formula & space group & case & theory & remark & result & expt. \\
\hline
WCo4Al3 & I4/mmm & - & PBEsol+DMFT & - & long-time d-shell moment in the paramagnet (maximum over sites) 0.401 Bohr magnetons; largest instantaneous d-shell magnetic moment 1.411 Bohr magnetons; quasiparticle mass enhancement factor m*/m$_b$ 1.728 & - \\
Sc2S & P-3m1 & +2.4% uniaxial strain along [1-100] & PET-MAD-S 1.6 (machine-learned potential) & - & atomic volume 21.0 Å3/atom & - \\
tetragonal barium gold indium germanide BaAuIn$_2$Ge & I4mm & - & PBEsol & - & formation energy per atom -0.55 eV atom⁻¹ & - \\
monoclinic K$_4$H$_2$ClBr & P2/m & at 6 GPa & HSE06 & - & atomic volume 22.5 Å3/atom & - \\
monoclinic Bi$_3$Mn$_6$Se$_2$S & C2/m & - & r²SCAN & not the ground state & density 7.264 g cm⁻³; average nearest-neighbor distance 2.711 Å; unit cell dimension a 6.687 Å; length of lattice vector b 11.58 Å; c 7.126 Å; lattice parameter β (conventional cell) 108.2 deg & - \\
LiNbPtCd & F-43m & - & PBEsol & - & electron effective mass 0.25 m_0 & - \\
rhombohedral cesium sodium lithium arsenide CsNaLiAs & R3m & - & HSE06 & - & formation energy per atom -0.50 eV atom⁻¹ & - \\
monoclinic strontium niobium oxide Sr$_2$Nb$_2$O$_7$ & C2/m & - & PET-OMAD-S (machine-learned potential) & - & atomic volume 17.6 Å3/atom & Sr2Nb2O7 (Cmc21): volume 13.58 Å³/atom (diffraction) \\
orthorhombic Ca$_2$Mg$_4$Pd$_3$Pt intermetallic & Amm2 & - & PET-OMat-S (machine-learned potential) & - & atomic volume 21.3 Å3/atom & - \\
rhombohedral CrMo$_3$Ru$_2$ intermetallic & R-3m & -2.4% biaxial strain in the (11-20) plane & HSE06 & - & electronic density of states near the Fermi level (within about 0.2 eV) 0.494 states/eV per atom; ΔE vs. the undeformed cell 25.71 meV/atom; mean in-plane stress (negative in compression) -12.30 GPa & - \\
CaInAl & P-62m & - & LDA & doubtful & electronic density of states near the Fermi level (within about 0.2 eV) 0.400 states/eV per atom & - \\
Nb2MoSi6 & C222 & - & PET-OMAD-S (machine-learned potential) & without LO-TO splitting & top zone-centre optical mode 400 cm⁻¹ & - \\
orthorhombic AgTaWMo intermetallic & Cmm2 & - & SG4 & - & atomic volume 16.3 Å3/atom & - \\
CaZnF5 & C2/c & - & HSE06 & - & atomic volume 14.6 Å3/atom & - \\
tetragonal K$_2$TeO$_4$ & I4/mmm & - & SCAN+rVV10 & - & atomic volume 14.7 Å3/atom & K2TeO4 (Pnma): volume 18.52 Å³/atom (diffraction) \\
tetragonal Sr$_4$SbTe$_2$Cl & I4/mmm & - & mBEEF & - & atomic volume 37.2 Å3/atom & - \\
trigonal calcium zinc telluride CaZn$_5$Te$_6$ & P3m1 & - & r²SCAN & - & density 5.104 g cm⁻³; average nearest-neighbor distance 2.675 Å; unit cell dimension a 4.381 Å; c 22.17 Å; mean distance d$_{avg}$ of the 4 nearest atoms from the Ca site 2.987 Å & - \\
cubic NiAg$_7$ intermetallic & Fm-3m & - & LDA & - & atomic volume 15.3 Å3/atom & - \\
LaPdZnGe2 & I-4m2 & +1% biaxial strain in the (110) plane & r²SCAN & without LO-TO splitting & top zone-centre optical mode 221 cm⁻¹ & - \\
K2S2O5 & P21/m & -0.75% biaxial strain in the (001) plane & r²SCAN & - & atomic volume 17.4 Å3/atom & unstrained K2S2O5 (P21/m): volume 17.50 Å³/atom (diffraction) \\
tetragonal palladium telluride Pd$_4$Te & P-42$_1$c & - & r²SCAN & - & atomic volume 17.2 Å3/atom & - \\
tetragonal RhLi$_2$Ga intermetallic & P4/mmm & - & HSE06 & doubtful: it includes the strain energy of another functional's geometry & formation energy per atom -0.49 eV atom⁻¹ & - \\
tetragonal TaNb$_2$W$_3$ intermetallic & P4/mmm & - & optB88-vdW & - & electronic density of states near the Fermi level (within about 0.2 eV) 0.682 states/eV per atom & - \\
orthorhombic La$_2$Rh$_4$ZnIn$_5$ intermetallic & Cmmm & - & PBEsol & - & Debye temperature from elastic constants 241.8 K & - \\
KScCdF6 & P312 & - & mBEEF & - & calculated bandgap 5.89 eV & - \\
tetragonal cesium calcium phosphide CsCaP & P4/nmm & -0.5% biaxial strain in the (001) plane & r2SCAN+D4 & without LO-TO splitting & top zone-centre optical mode 249 cm⁻¹ & - \\
monoclinic strontium lead niobium oxide SrPbNb$_2$O$_8$ & C2/m & - & PBEsol & - & static relative permittivity 9.0 & - \\
orthorhombic palladium copper sulfide PdCuS$_2$ & Pmna & - & PBEsol+DMFT & - & calculated bandgap 0.00 eV & - \\
monoclinic Zr$_4$Hf$_2$B$_3$C & C2 & - & PBEsol & - & electronic density of states near the Fermi level (within about 0.2 eV) 0.615 states/eV per atom & - \\
monoclinic cesium lithium cadmium oxide CsLiCd$_3$O$_4$ & Cm & - & HSE06 & - & unit cell dimension a 12.21 Å; length of lattice vector b 3.761 Å; c 8.627 Å; density 6.212 g cm⁻³; average nearest-neighbor distance 2.210 Å; lattice parameter β (conventional cell) 133.1 deg & - \\
La3Y2LuSb3As3 & Cm & - & r²SCAN & - & lowest zone-centre optic mode frequency (negative when imaginary) 76.45 cm⁻¹ & - \\
orthorhombic magnesium mercury zinc selenide MgHgZnSe$_3$ & Pmm2 & - & M06-SX & - & calculated bandgap 1.64 eV & - \\